Computed values

* In2Al2P2SbAs (Pm): HSE06@PBE theoretical bandgap energy 0.94 eV
* HgAlInSe4 (C2): r²SCAN theoretical bandgap energy 1.42 eV
* TlGaTe2 (thallium gallium telluride) (I4/mcm): HSE theoretical bandgap energy 0.82 eV; vs experiment: band gap 0.84 eV (thermal gap from electrical transport)
* AuCuIn2O4 (C2/m): GGA-PBEsol theoretical bandgap energy 0.18 eV
* ordered CuI0.75Cl0.25 (P-43m): WC theoretical bandgap energy 0.86 eV
* Cs2O (cesium oxide) (R-3m), (11-20)-oriented surface, film thickness 10.6 Å: HSE06@PBE theoretical bandgap energy 1.81 eV; vs experiment: bulk Cs2O (R-3m): band gap 2.0 eV
* BN (Fmm2), sheet, 2 layers: HSE03 theoretical bandgap energy 5.20 eV; vs experiment: BN (hexagonal, P63/mmc): band gap 5.9 eV (monolayer, 298 K, approximate value)
* InSn3 (Fm-3m): r²SCAN theoretical bandgap energy 0.00 eV
* CsI3 (cesium triiodide) (Pnma), (001)-oriented surface, film thickness 15.1 Å: HSE06@PBE theoretical bandgap energy 2.77 eV; vs experiment: bulk CsI3 (Pnma): band gap 1.79 eV (single crystal)
* (001)-oriented Pd2Ga surface (Pnma), film thickness 15.6 Å: GGA-PBEsol theoretical bandgap energy 0.00 eV
* (001)-oriented rock-salt yttrium arsenide surface (Fm-3m), film thickness 23.0 Å: r2SCAN+rVV10 theoretical bandgap energy 0.00 eV
* (100)-oriented rutile-type zirconia surface, film thickness 9.8 Å: GGA-PBE theoretical bandgap energy 3.91 eV; vs experiment: bulk ZrO2 (phase not stated): band gap 5.8 eV (indirect)
* rock-salt lithium hydride: B3LYP theoretical bandgap energy 4.77 eV
* ferruccite (sodium tetrafluoroborate) (Cmcm), (001)-oriented surface, film thickness 6.9 Å: HSE06@PBE theoretical bandgap energy 9.97 eV
* Al5P2As3 (I-4m2), (100) surface, 4.0 Å film: GGA-PBEsol theoretical bandgap energy 1.90 eV
* ordered Mg0.5Zn0.5Se (P3m1): HSE06+D4 theoretical bandgap energy 2.62 eV
* Sn2GeSi5 (Cm): HSE theoretical bandgap energy 0.52 eV
* WGeSi (Cmcm): r2SCAN+rVV10 theoretical bandgap energy 0.00 eV
* ordered InTe0.5Se0.5, (110) film, thickness ≈ 9 Å, indexed as {100} in the underlying cubic cell: HSE theoretical bandgap energy 0.00 eV
* PbHfNP (R3m), sheet, 1L: GGA-PBEsol theoretical bandgap energy 0.00 eV
* Fe2Ni3, (100) film, ~7 Å thick ({211} of the parent cubic lattice), outermost Fe replaced by Pd: GGA-PBEsol theoretical bandgap energy 0.00 eV
* Sr2ZrSnO6 (Fm-3m): HSE theoretical bandgap energy 6.18 eV
* β-silicon nitride: LAK theoretical bandgap energy 5.49 eV; vs experiment: Si3N4 (c (cubic), Fd-3m): band gap 4.8 eV
* MoReS4 (Cm), sheet, 1L: r2SCAN+rVV10 theoretical bandgap energy 0.00 eV